According to DFT-PBEsol, neutral Ca_i in Ca3IrSn3 (space group P-1) (28-atom supercell, referenced to the pure elements) has an energy of formation of 1.03 eV.

According to DFT-PBEsol, Cl substituting for O in antiperovskite Ca3SnO (space group Pm-3m) (1 in 7) has an energy of substitution of 3.80 eV.

At the DFT-r2SCAN level, the Mn3Ga (10-10) surface (space group P63/mmc) (film 4.4 angstroms in thickness) (remark: not the ground state; doubtful: it includes the strain energy of another functional's geometry) shows a surface energy of 1.90 J m⁻².

At the DFT-r2SCAN level, CsCl-type CsAu shows a unit-cell parameter a of 4.280 angstrom, a density of 6.988 g/cc, an average nearest-neighbor distance of 3.706 angstrom and an avg. distance from Cs to its 8 NNs of 3.706 angstrom. Experiment gives it a = 4.263 Å (X-ray diffraction) and a density of 7.065 g/cm³ (CsCl type).

At the WC level, neutral V_As in LaCu4AsP2 (space group P4/nmm) (32-atom simulation cell) shows a density of states N(E) averaged over approximately E_F ± 0.4 eV of 0.220 states/eV per atom.

According to r²SCAN+SOC, neutral V_Zn (site 3 of 3) in ScZr4Zn5 (space group P4/mmm) (40-atom supercell, referenced to the pure elements) (remark: doubtful: it includes the strain energy of another functional's geometry) has an energy of formation of 1.91 eV.

According to r²SCAN+rVV10, the InAl4N2P3 (11-20) surface (space group R3m) (film 5.5 angstroms in thickness) has an ionization potential (IP) of 5.45 eV.

At the DFT-r2SCAN level, Y8FeSb3Te3Se (space group R-3m) shows a density of 5.785 g/cc, an average nearest-neighbor distance of 2.945 angstrom, a unit-cell parameter a of 8.584 angstrom, a c-axis length of 21.51 angstrom, an avg. distance from Te to its 6 NNs of 3.104 angstrom and an avg. distance from Se to its 6 NNs of 3.340 angstrom.